Calculated properties

crystal  space group  system  theory  remark  result  measured
CaGeSi  No. 160  -  PBE+D3  -  volume 22.9 Å³/atom  -
Hf₂LaNaO₆  No. 121  -  HSE06@PBE  -  computed smallest direct gap 6.188 eV  -
calcite-type VBO3  R-3c  +0.5% biaxial strain in the (0001) plane  PBEsol  -  net magnetic moment 0.40 μB/atom  unstrained VBO3 (R-3c): net moment = 0.362 μB/atom (from static magnetisation)
Ni₅Pd₃  No. 6  +1.2% biaxial strain in the (001) plane  PBEsol  -  net magnetic moment 0.55 μB/atom  -
PdCo₂  No. 140  -  SCAN  -  net magnetic moment 1.45 μB/atom  -
WS₃  No. 221  -  optB88-vdW  without LO-TO splitting  highest zone-center phonon frequency 354 cm-1  -
LiBr  Fm-3m  on the lattice of LiCl  r²SCAN  -  computed band gap 6.52 eV  unstrained LiBr (NaCl structure, Fm-3m): band gap = 7.6 eV
rutile GeO2  P42/mnm  at 5 GPa  HSE06  -  computed band gap 3.82 eV  GeO2 (rutile, P42/mnm) at ambient pressure: band gap = 4.68 eV (10 K, optical absorption)
RuNi  No. 123  -  AM05+SOC  -  density of states within about 0.2 eV of the Fermi level 1.361 states/eV per atom  -
Ga3AsP2O12  C2  +0.8% biaxial strain in the (100) plane  PBEsol  -  computed band gap 3.81 eV  -
rock-salt MgS  Fm-3m  -  PBE  -  lattice constant a 5.223 Å; density 2.628 g/cm³; mean distance to the nearest neighbour 2.611 Å  a = 5.202 Å (NaCl type, 298 K), density = 2.68 g/cm³ (cubic, theoretical density)
In₃PdAg₂Au₉  No. 156  -  MACE-MPA-0 (machine-learned potential)  -  volume 21.2 Å³/atom  -
NbFePb₂O₆  No. 123  -1.6% biaxial strain in the (001) plane  r²SCAN  -  net magnetic moment 0.47 μB/atom  -
ZnPdMg₂  No. 123  +1% uniaxial strain along [001]  PBEsol  -  lowest optical phonon at the zone centre (negative if imaginary) 98.00 cm⁻¹  -
ZrHfO₄  No. 115  +0.5% biaxial strain in the (001) plane  GW (G0W0 from LDA)  -  computed smallest direct gap 6.128 eV  -
BiInS₂  No. 187  -  PBE  -  formation energy -0.13 eV/atom  -
rock-salt ZrB  No. 225  -  PET-OMat-S (machine-learned potential)  -  bulk modulus 161 GPa  -
BiCu₂Cl  No. 160  -  PBE  doubtful  mean Fermi velocity 7.559 10⁵ m/s  -
NbLaC₂  No. 166  -  PET-OMat-S (machine-learned potential)  -  bulk modulus 170 GPa  -
Fe2CoPd  P4/mmm  -3.6% biaxial strain in the (001) plane  PET-OMat-S (machine-learned potential)  -  volume 12.4 Å³/atom  -
SnGe₂Si₂  No. 8  -  GLLB-SC  doubtful  mean electron effective mass 0.15 m_e  -
ZrCo₂Si₂  No. 139  -  PBEsol  -  density of states within about 0.2 eV of the Fermi level 0.513 states/eV per atom; Drude plasma energy (mean over directions) 4.398 eV; Drude plasma energy (in the basal plane) 3.672 eV; Drude plasma energy (along c) 5.573 eV; resistivity times mean free path, ρλ (mean over directions) 12.34 10⁻¹⁶ Ω m²; resistivity times mean free path, ρλ (in the basal plane) 16.35 10⁻¹⁶ Ω m²  -
ZnCd₃O₄  No. 25  -  PBEsol  -  density 6.736 g/cm³; mean distance to the nearest neighbour 2.126 Å; lattice constant a 3.716 Å; lattice constant b 4.699 Å; lattice constant c 6.587 Å; mean distance from the Cd site to its 5 nearest neighbours 2.266 Å  -
cubic CdS  No. 216  -3% biaxial strain in the (111) plane  Stillinger-Weber (force field)  -  energy relative to the unstrained cell 20.39 meV/atom; mean in-plane stress, positive in tension -4.575 GPa  -
SbBN₂  No. 12  -1.2% biaxial strain in the (100) plane  B3LYP  -  computed band gap 0.98 eV  -
Ti₃ZrSi₄  No. 6  +0.75% shear strain between [001] and [010]  rSCAN  -  density of states within about 0.2 eV of the Fermi level 0.285 states/eV per atom  -
Al₂ScLuO₆  No. 146  -  r²SCAN  doubtful  hole mass (harmonic mean over directions) 1.021 m_e  -
TaNbO₄  No. 8  -  PBE+D3(BJ)  -  volume 12.4 Å³/atom  -
Ti₂HfSr₃O₉  No. 123  -  HSEsol  -  computed smallest direct gap 3.505 eV  -
AlGaBN₃  No. 8  at 8 GPa  HSE06@PBE  -  computed smallest direct gap 3.898 eV  -
MoSSe  P-6m2  -  LDA  -  volume 18.2 Å³/atom  -
SnTiBa₂O₆  No. 123  -1.6% biaxial strain in the (100) plane  HSE06  -  computed band gap 3.31 eV  -